DFT results

| Compound | Symmetry | System | Method | Remark | Computed Eg [eV] | measured |
|---|---|---|---|---|---|---|
| MgO | Fm-3m | +3% biaxial strain in the (111) plane, other dimensions held | HSE06@PBE | - | 5.77 | unstrained MgO (Fm-3m): band gap 7.6 eV |
| ScAuGe | P42/mmc | - | SCAN | - | 0.00 | - |
| α-gallium nitride | - | under an applied pressure of 8 GPa | DFT-PBE | - | 2.19 | GaN (P63mc) at ambient pressure: band gap 3.4 eV (bulk) |
| B1 sodium bromide | - | - | GLLB-SC | - | 7.88 | band gap 7.1 eV |
| SiGe | #194 | fixed SiSn cell | DFT-PBEsol | - | 0.00 | Si0.5Ge0.5 (alloy, amorphous): optical gap 1.43 eV (film, hydrogenated a-Si,Ge:H, about 50 at.% Ge, magnetron sputtered, Tauc plot) |
| Cu6GeGa | Pmm2 | on the lattice of Cu6SnGa | DFT-PBE | - | 0.00 | - |
| holmium arsenide (HoAs) | #225 | biaxial ε∥ = -3%, (110) plane | DFT-PBE | not the ground state | 0.00 | - |
| Y6ScAlN8 | #12 | - | WC | doubtful: the gap is so narrow that the bands may be crossed or inverted | 0.14 | - |
| InScAl2N4 | #156 | - | DFT-HSE06 | - | 2.68 | - |
| LaRu3Pb2 | #191 | under an applied pressure of 1.5 GPa | DFT-PBEsol | - | 0.00 | - |
| Pb2LaNbO6 | #25 | uniaxial ε_[001] = -3%, ε⊥ = 0 | PBE0@PBE | - | 3.52 | - |
| Pb2AsNbO6 | #25 | - | DFT-HSE06 | - | 0.40 | - |
| CaF2-type nickel disilicide | - | uniaxial ε_[001] = -4.5%, ε⊥ = 0 | RPBE | - | 0.00 | - |
| Al2SeS | #164 | - | HSE06@PBE | - | 1.96 | - |
| SnSi2O6 | #21 | fixed GeSi2O6 cell | SCAN | - | 3.91 | - |
| GaBP2 | R3m | - | vdW-DF-C09 | - | 0.40 | - |
| Cr3P | #82 | biaxially strained by +1.5% in the (001) plane, cell otherwise fixed | DFT (LDA) | doubtful | 0.00 | - |
| zinc-blende indium arsenide | - | under +5.4% shear between [001] and [110] | DFT-HSE06 | doubtful: the gap is so narrow that the bands may be crossed or inverted | 0.05 | unstrained InAs (zinc blende, F-43m): band gap 0.36 eV |
| BiAlO3 | #160 | - | DFT-HSE06 | - | 3.75 | - |
| Ti2CdPb | #47 | - | SCAN | - | 0.00 | - |
| monoclinic silver carbonate | - | - | HSE06@PBE | - | 1.78 | band gap 2.36 eV (monoclinic, powder, UV-vis diffuse reflectance) |
| iridium oxide (IrO2) | #136 | biaxial ε∥ = +0.75%, (001) plane | vdW-DF-C09 | - | 0.00 | unstrained IrO2 (rutile, P42/mnm): band gap 0 eV (metallic, no gap) |
| K2SnCSiO7 | #11 | - | HSE06@PBE | - | 5.14 | - |
| niobium iron antimonide half-Heusler | - | +4.5% strain applied along the [001] axis | GLLB-SC | - | 1.05 | unstrained NbFeSb (F-43m): band gap 0.41 eV (room-temperature FTIR reflectance) |